DFT results

Be7H12F2 (P32) by r2SCAN meta-GGA → volume 8.3 Å³/atom
TiCr₂ (P4/nmm, no. 129) by r2SCAN meta-GGA → volume 14.4 Å³/atom [experiment: TiCr2 (P63/mmc): volume = 14.05 Å³/atom (diffraction)]
PtCu₂Zn (P4/mmm, no. 123) by r2SCAN+rVV10 → volume 12.7 Å³/atom
Zn6Sc5N9 (R-3m) by r2SCAN meta-GGA → volume 11.4 Å³/atom